DFT results

Crystal & Space group & System & Functional & Remark & Result & observed \\
\hline
Cs2HgTeS & Pmc21 & - & PBEsol & - & volume 41.2 Å³ per atom & - \\
CoCu & P$\bar{6}$m2 & - & PBEsol & - & lattice constant a 2.461 Å; lattice constant c 4.184 Å; density 9.269 g/cm³; mean distance to the nearest neighbour 2.461 Å; shortest distance between two atoms 2.461 Å & - \\
BaSr$_2$Hg$_3$ & P$\bar{3}$m1 & - & PBEsol & - & density 8.020 g/cm³; mean distance to the nearest neighbour 3.401 Å; lattice constant a 5.630 Å; lattice constant c 6.898 Å; mean distance from Sr to its 8 nearest neighbours 3.441 Å; mean distance from Ba to its 8 nearest neighbours 3.462 Å & - \\
CuSn$_4$(110) surface & Ccce & 11.1 Å thick film & PBEsol & - & work function 4.21 eV & - \\
Nb3HfO8 & Immm & F substituting for O (site 3 of 5), 1 in 16 & r2SCAN & - & substitution energy 0.30 eV & - \\
ordered W$_{0.5}$Mo$_{0.5}$Te$_2$ & Cm & - & GLLB-SC & - & hole mass (harmonic mean over directions) 1.484 m_e & - \\
Hf2TaNbC4 & P2/m & - & PBE & - & lattice constant a 5.575 Å; lattice constant b 3.217 Å; lattice constant c 5.593 Å & - \\
orthorhombic PdS2 & Pbca & - & PET-OMAD-S (machine-learned potential) & doubtful: it includes the strain energy of another functional's geometry & formation energy -0.33 eV per atom & formation enthalpy -81.2 kJ/mol (298 K) \\
ordered Hg$_{0.5}$Zn$_{0.5}$Se$_{0.5}$Te$_{0.5}$ & P3m1 & - & PBEsol & - & volume 28.3 Å³ per atom & - \\
tetragonal strontium titanate & - & - & LDA & - & computed widest gap near the Fermi level 1.783 eV; computed gap between filled and empty levels 1.783 eV & band gap 3.26 eV (perovskite, single crystal, 3 K, optical absorption) \\
KBiPb & Imma & - & PBEsol & doubtful: the cell and its end members may not have kept one structure & energy of mixing from KBi2 and KPb2 in the Fd-3m structure -2.407 meV/atom & - \\
ordered Ta$_{0.75}$Nb$_{0.25}$S$_2$ & C2/m & P at the S position (site 3 of 4), P doping level: 6.25% & rev-vdW-DF2 & - & density of states within about 0.4 eV of the Fermi level 0.455 states/eV per atom & - \\
B2 ruthenium monosilicide & - & - & WC & - & density of states within about 0.4 eV of the Fermi level 0.143 states/eV per atom & - \\
ordered GaTe$_{0.5}$Se$_{0.5}$ & - & neutral antisite Se on the Te sublattice in a sheet, periodic cell with 36 atoms & LDA & - & computed widest gap near the Fermi level 1.195 eV; computed gap between filled and empty levels 1.195 eV & - \\
Sr$_2$LaIn & Fm$\bar{3}$m & - & PET-MAD-S 1.6 (machine-learned potential) & - & formation energy -0.05 eV per atom & - \\
CaSiTe$_3$ & R3m & - & rev-vdW-DF2 & - & formation energy -0.42 eV per atom & - \\
ordered Sn$_{0.25}$Ge$_{0.5}$Si$_{0.25}$ & I2$_1$2$_1$2$_1$ & - & GFN1-xTB (tight binding) & - & highest zone-centre vibration of the computed cell 347.9 cm⁻¹; energy of mixing from Ge3Si and Sn3Si in the P-4m2 structure -152.0 meV/atom & - \\
silicon disulfide & P4$_2$/nmc & 2D form, 4 layers thick & r2SCAN+D3(BJ) & - & electron affinity 3.90 eV & - \\
Nb5TeSeS2 & Cm & - & optB88-vdW & doubtful: it includes the strain energy of another functional's geometry & formation energy -0.71 eV per atom & - \\
Si$_7$C & P$\bar{1}$ & - & r2SCAN & - & density of states within about 0.4 eV of the Fermi level 0.062 states/eV per atom & - \\
GeBiSbTe4 & - & neutral Sb vacancy in a sheet, 28-atom cell & SCAN & doubtful & work function 5.19 eV & - \\
boron phosphide & P$\bar{6}$m2 & 2D form, layer number N = 1 & optB86b-vdW & - & cleavage energy 0.38 J/m² & - \\
CoAuAgGa & P4mm & - & PBEsol & - & bulk modulus 146 GPa & - \\
ordered W$_{0.25}$Mo$_{0.75}$Se$_{0.25}$Te$_{1.75}$ & Pm & 2D form, 2 layers thick & PBE+D3(BJ) & - & mean distance to the nearest neighbour 2.703 Å; height between the outermost atoms 23.95 Å; mean spacing of the layers 13.32 Å & - \\